Computed values

Ta3Ru2W (#123) | PBEsol | average volume per atom: 15.8 Å³ per atom
gamma-VH2 | PBEsol | average volume per atom: 6.0 Å³ per atom [observed: volume = 6.49 Å³/atom (diffraction)]
cubic ScN, under 6 GPa | PBEsol (remark: without LO-TO splitting) | top zone-centre optical mode: 330 cm⁻¹ [observed: ScN (Fm-3m): highest zone-centre phonon = 340.7 cm⁻¹ (film, spectroscopic ellipsometry)]
vacancy-ordered double perovskite Cs2SnBr6 (#225) | HSEsol | computed Eg: 2.43 eV